First-principles data

| formula | symmetry | system | method | remark | cell volume per atom [Å³/atom] | experiment |
|---|---|---|---|---|---|---|
| La3As2O | Immm | - | r2SCAN | - | 25.4 | - |
| chalcopyrite CuGaS2 | - | - | optB88-vdW | - | 19.4 | volume 18.75 Å³/atom (diffraction) |
| Cd2Ni3Si | R-3m | - | r2SCAN | - | 13.5 | - |
| BaMg3La2 | P4/mmm | -1.5% uniaxial strain along [110] | HSE06 | - | 34.5 | - |
| Si5C | P3m1 | +1.6% biaxial strain in the (0001) plane | MACE-MPA-0 (machine-learned potential) | - | 17.4 | - |
| Sr2Mo4Si3GeC2 | I4mm | - | BEEF-vdW | - | 16.9 | - |
| Sr2LaHfO6 | C2/m | - | r2SCAN | - | 15.7 | - |
| V2CrMoPt8 | Fmmm | - | r2SCAN+rVV10 | not the ground state; doubtful | 14.5 | - |
| BaSrWAlO6 | F-43m | - | HSE06 | - | 11.9 | - |
| SiCl3 | R-3 | - | r2SCAN+D3(BJ) | - | 28.8 | - |
| NaRb2TlF6 | R-3 | -2.25% biaxial strain in the (0001) plane | TM | - | 16.5 | - |
| 1T-SnSSe | - | +2% uniaxial strain along [11-20] | r2SCAN+D3(BJ) | - | 24.8 | - |
| NiCoO2 | R-3m | - | HISS | - | 9.4 | - |
| CuMo5 | Cmmm | - | r2SCAN | - | 15.2 | - |
| SnZnSe2 | P63mc | - | rVV10 | - | 27.8 | - |
| CaO | P63/mmc | -0.75% biaxial strain in the (0001) plane | PBEsol | - | 13.3 | unstrained CaO (Fm-3m): volume 13.97 Å³/atom (293 K, diffraction) |